Task: estimate the r2SCAN+U result for SrLaAlTiO₆ in R3.
Answer: net moment 0.0 μB per atom

Q: What does RPBE give for a (0001)-oriented Hf₂ZrSn₂N₂ surface in P6₃/mmc (slab: large)?
A: The adsorption energy of H by RPBE is 0.33 eV.

Task: estimate the r2SCAN result for beta-cristobalite-like CO₂.
Answer: bulk modulus 160 GPa
In experiments on it, the bulk modulus is 136 GPa (V (partially collapsed β-cristobalite), EOS fit to 8-65 GPa data, XRD equation of state).

Q: What does r2SCAN give for a hydrogen interstitial defect in Ni₄Ga₃Ge₄ in R3̄m?
A: The change of the cell's net moment with one H atom added is 0.00 μB.

Q: What does r2SCAN give for a (202̄1)-oriented WAlCN surface in P6₃mc (remark: may be polar)?
A: The surface energy is 3.0 J/m².

Q: What does evGW0 from r2SCAN give for MgCdTe₂ in I4̄2d?
A: The least direct gap by evGW0 is 3.07 eV.

Task: estimate the r2SCAN+rVV10 result for K2ZrTe3 in C2/m.
Answer: energy of formation -1.2 eV per atom

Task: estimate the r2SCAN+rVV10 result for Hf₇N₈ in R3̄m.
Answer: volume 12 Å³ per atom

Q: What does r2SCAN give for Co₄IrPt₄ in I4/mmm?
A: The density is 16.46 g/cm³, the energy above competing phases is 31 meV/atom, the cohesive energy is 5.51 eV/atom and the states at Fermi level is 0.67 per eV per atom.

Q: What does the study of a defect (r2SCAN, against HSE06's band edges) give for a hydrogen interstitial defect in InAlO₃ in Pna2₁?
A: The defect's formation energy in mid-gap, under the growth that favours it is -0.54 eV.

Task: estimate the HSE06 result for LiBeAlSi₃As₆ in P2₁.
Answer: theoretical least direct gap 1.67 eV and theoretical band gap with spin-orbit coupling 1.60 eV

Task: estimate the r2SCAN result for Ir₆In₂B₃Sb in P6̄2m.
Answer: net moment 0.0 μB per atom

Task: estimate the r2SCAN result for Sc2CoIrSi2 in Pmc21.
Answer: bulk modulus 142 GPa

Q: What does HSE06 with spin-orbit coupling where it matters, averaged at 300 K, over all directions give for Mg2ZnBeTe4 in I-42m?
A: The mean hole mass in HSE06 is 0.66 mₑ.

Task: estimate the r2SCAN+rVV10 result for Sr₃SnS in Pnma.
Answer: bulk modulus 36 GPa

Q: What does r2SCAN give for BiZnCl₄ in P4/nnc?
A: The volume is 29 Å³ per atom.

Q: What does r2SCAN give for a neutral oxygen vacancy in Ag₂BiO₄ in P2/m?
A: The change of the net moment by a vacancy is 0.00 μB.

Task: estimate the HSE06 result for Y₂RhIrW₂O₁₂ in Pc.
Answer: theoretical least direct gap 2.18 eV

Task: estimate the r2SCAN+rVV10 result for GaS in C2/c.
Answer: volume 23 Å³ per atom
Measurements on GaS (P63/mmc) find a volume of 21.57 Å³/atom (diffraction).

Task: estimate the r2SCAN+rVV10 result for CaPb₂S₃ in C2/m.
Answer: energy of formation -1.3 eV per atom

Task: estimate the r2SCAN result for Mn₃Fe₃As₂S in P6̄2m.
Answer: volume 14 Å³ per atom

Q: What does HSE06 give for B₂O₃-II?
A: The net moment is 0.0 μB per atom.

Task: estimate the the study of doping limits (r2SCAN+rVV10, against HSE06's band edges) result for Sb₂SeS₂ in Pnma.
Answer: n-type doping limit below the conduction-band bottom 0.04 eV and p-type doping limit above the valence-band top -0.36 eV

Q: What does r2SCANh give for W(AsO3)(AsO4) in C2?
A: The net moment is 0.0 μB per atom.

Task: estimate the r2SCAN result for Rh₃Al in I4/mmm.
Answer: bulk modulus 241 GPa

Q: What does r2SCAN give for ZrFeSi₂ in Pbam?
A: The shear modulus is 102 GPa and the Young's modulus is 247 GPa.

Q: What does r2SCAN give for Ac₂Ir₂O₇ in Fd3̄m (remark: the magnetic order is undecided)?
A: The largest atomic moment is 0.36 μB, the magnetisation is 0.00 T, the size of the spin polarisation at Fermi level is 0.00 % and the lead of parallel spins over the best other order is -2 meV per magnetic atom.

Task: estimate the r2SCAN result for Nb₉Ga₄C₈ in R3̄m.
Answer: energy of formation -0.5 eV per atom

Task: estimate the r2SCAN result for Ta₂₁Se₄S₃ in Cm.
Answer: net moment 0.0 μB per atom

Task: estimate the r2SCAN result for CsLi₂Ti₃₀Mo₆N₃₉ in P3̄.
Answer: energy of formation -1.6 eV per atom

Task: estimate the r2SCAN result for W₈Fe₂Al in I4/mmm.
Answer: net moment 0.0 μB per atom

Q: What does r2SCAN+D4 give for α-VTeO₄ (remark: the magnetic order is undecided)?
A: The largest atomic moment is 0.69 μB, the magnetisation is 0.15 T and the lead of parallel spins over the best other order is 0.0 meV per magnetic atom.